Simulation summary

Task: estimate the SevenNet-l3i5 (machine-learned potential) result for orthorhombic ordered Mo0.5W0.5Ge2 (space group F222).
Answer: energy of formation -0.04 eV/atom

Task: estimate the rVV10 result for C7H5IO2 (space group P21) (at 1.5 GPa).
Answer: hole mass (harmonic mean over directions) 1.384 m_e

Task: estimate the DFT (PBEsol) result for trigonal Cs2ReF6 (space group P-3m1) ((0001) in-plane biaxial strain of -1.5%).
Answer: volume 18.4 Å³/atom

Task: estimate the r2SCAN meta-GGA result for Ta4Co3Ir3Al6 (space group Fmm2) (Fmm2 order with 50% unlike pairs).
Answer: energy of formation -0.39 eV/atom

Task: estimate the PET-MAD-S 1.6 (machine-learned potential) result for tetragonal TaTi2Mo13 (space group P4/mmm).
Answer: volume 15.8 Å³/atom

Q: What does r2SCAN+SOC give for orthorhombic GeSnC (space group Fdd2) (remark: doubtful: the cells may differ in a second way, such as a distortion that only some of them made, so their differences needn't come from the stated change)?
A: The density of states within about 0.4 eV of the Fermi level is 0.308 states/eV per atom.

Task: estimate the GW (G0W0 from HSE06) result for trigonal BaPb2Te3 (space group P-3m1) ((0001) in-plane biaxial strain of -1%).
Answer: calculated band gap 2.01 eV

Q: What does HLE17 give for trigonal KCdCrBr6 (space group P312) (under biaxial strain of +1% in the (0001) plane, other dimensions fixed)?
A: The net moment is 0.33 μB/atom.

Task: estimate the TM result for TiNi4Al5 (space group P4/mmm) (remark: doubtful: it includes the strain energy of another functional's geometry).
Answer: energy of formation -0.61 eV/atom

Q: What does HSE06 hybrid DFT give for TiRh7 (space group Fm-3m) (+2% biaxial strain in the (110) plane, other dimensions held)?
A: The energy relative to the unstrained cell is 21.26 meV/atom and the mean in-plane stress, positive in tension is 11.82 GPa.

Q: What does DFT (PBEsol) give for monoclinic CuFe2Se4 (space group C2/m)?
A: The density of states within about 0.2 eV of the Fermi level is 0.612 states/eV per atom, the spin polarisation near the Fermi level is 23.83 %, the shear modulus (Hill average) is 26.11 GPa, the Young's modulus (Hill average) is 71.47 GPa, the largest spin moment on one atom is 0.831 μB and the Poisson's ratio (Hill average) is 0.369.

Q: What does PET-OMat-S (machine-learned potential) give for CaIrO3-type Fe2O3 (under biaxial strain of +2.4% in the (010) plane, other dimensions fixed)?
A: The energy relative to the unstrained cell is 14.31 meV/atom and the mean in-plane stress, positive in tension is 9.136 GPa.

Q: What does DFT (PBEsol) give for monoclinic IrHgS4 (space group P2/m)?
A: The bulk modulus is 60 GPa.

Q: What does Stillinger-Weber (force field) give for tetragonal Hg4ZnSeTe4 (space group I-4m2)?
A: The bulk modulus is 46 GPa.

Task: estimate the GFN1-xTB (tight binding) result for tetragonal Pb4HgTe5 (space group I4/mmm).
Answer: volume 29.7 Å³/atom

Task: estimate the HSE06 hybrid DFT result for Pb5MgSe3S3 (space group P4/mmm).
Answer: calculated band gap 0.83 eV

Task: estimate the DFT (PBEsol) result for Sc2Co3Fe (space group P63/mmc) (remark: without LO-TO splitting).
Answer: top optical phonon 319 cm-1

Task: estimate the DFT (PBEsol) result for cubic Ru3Si (space group Fm-3m).
Answer: density of states within about 0.2 eV of the Fermi level 1.362 states/eV per atom, mean Fermi velocity 2.406 10⁵ m/s, spin polarisation near the Fermi level 7.28 % and largest spin moment on one atom 0.935 μB

Q: What does r2SCAN+SOC give for VWB4 (space group Pmmm) (+2% uniaxial strain along [100])?
A: The volume is 8.4 Å³/atom.

Task: estimate the r2SCAN meta-GGA result for orthorhombic Mn7Ni (space group Pmmm) (remark: doubtful).
Answer: density of states within about 0.2 eV of the Fermi level 0.914 states/eV per atom, spin polarisation near the Fermi level -4.09 % and largest spin moment on one atom 2.788 μB

Task: estimate the HSE06 hybrid DFT result for tetragonal PbCdTe2 (space group P4/mmm).
Answer: density of states within about 0.2 eV of the Fermi level 0.311 states/eV per atom

Task: estimate the DFT (PBEsol) result for VAu4 (space group I4/m) (spins parallel).
Answer: net moment 0.34 μB/atom
Measurements on VAu4 (I4/m) find a saturation moment per atom of 0.2013 μB (pulsed-field magnetization).

Task: estimate the DFT (PBEsol) result for rhombohedral K2CdSnI6 (space group R3) ((0001) in-plane biaxial strain of +2%).
Answer: volume 41.5 Å³/atom

Task: estimate the DFT (PBEsol) result for tetragonal InAl4N2P3 (space group I-4m2).
Answer: reflectance at 589 nm 28.68 %, refractive index at 589 nm 3.271, extinction coefficient at 589 nm 0.324, refractive index at 193 nm 1.989 and extinction coefficient at 193 nm 2.471